LDA predicts that rutile magnesium difluoride has a bulk modulus of 112 GPa. Experimentally, it has a bulk modulus of 99.6 GPa (rutile, isothermal, converted from adiabatic, ultrasonic).
r2SCAN+rVV10 gives Co3Al2Si3O12 [Ia-3d] a bulk modulus of 193 GPa.
r2SCAN+U gives α-iron sesquioxide [R-3c, No. 167] a bulk modulus of 215 GPa. Measurements on it find a bulk modulus of 227 GPa.
RPA gives BaTiSi3O9 [P-6c2] (on the r2SCAN structure) a bulk modulus of 122 GPa. Measurements on it find a bulk modulus of 117.9 GPa (benitoite, low-pressure hexagonal, single crystal, single-crystal X-ray diffraction compression).
r²SCAN predicts that beta-HfB2O5 has a bulk modulus of 240 GPa. Experimentally, it has a bulk modulus of 223 GPa (single crystal, synchrotron single-crystal X-ray diffraction in a diamond anvil cell).
revPBE+D3 predicts that half-Heusler ZrCoSb has a bulk modulus of 152 GPa. In experiments on it, the bulk modulus is 135 GPa.
HSEsol predicts that FeV2O4 [Fd-3m, No. 227] has a bulk modulus of 186 GPa.
B3LYP predicts that L12 Cu3Au [Pm-3m, No. 221] has a bulk modulus of 113 GPa. In the lab, it shows a bulk modulus of 152 GPa.